Compound & Symmetry & Method & K$_{0}$ [GPa] & experimental value \\
\hline
α-B2O3 & P3121 & r2SCAN & 52 & B2O3 (Cmc21): bulk modulus 169 GPa (powder, synchrotron X-ray diffraction in a diamond anvil cell) \\
monoclinic scandium hafnium boride (ScHfB$_{4}$) & C2/m, #12 & PBEsol & 231 & - \\
monoclinic Be$_{2}$GeSiN$_{4}$ & Pc, #7 & r2SCAN & 222 & - \\
orthorhombic Cr$_{6}$AlSi$_{2}$B$_{6}$ & Cmmm, #65 & r2SCAN & 254 & - \\
triclinic Sm$_{2}$Hg$_{2}$W$_{3}$O$_{12}$(SeO$_{4}$) & P1, #1 & r2SCAN+rVV10 & 39 & - \\
trigonal GeRe$_{2}$O$_{6}$ & P$\bar{3}$1m, #162 & r2SCAN & 294 & - \\
Hf2ONCl2 & R3m & r2SCAN & 42 & - \\
tetragonal calcium iron arsenide (CaFe$_{2}$As$_{2}$) & I4/mmm, #139 & r2SCAN & 62 & - \\
rock salt YTe & Fm$\bar{3}$m, #225 & r2SCAN+rVV10 & 69 & bulk modulus 67 GPa (powder, high-pressure energy-dispersive XRD) \\
cubic LiSb$_{4}$Se$_{4}$S$_{4}$ & F$\bar{4}$3m, #216 & r2SCAN+rVV10 & 44 & - \\
trigonal bismuth telluride (Bi$_{2}$Te) & P$\bar{3}$m1, #164 & r2SCAN+D4 & 31 & - \\
cubic lithium rhodium arsenide (LiRh$_{2}$As) & Fm$\bar{3}$m, #225 & r2SCAN & 183 & - \\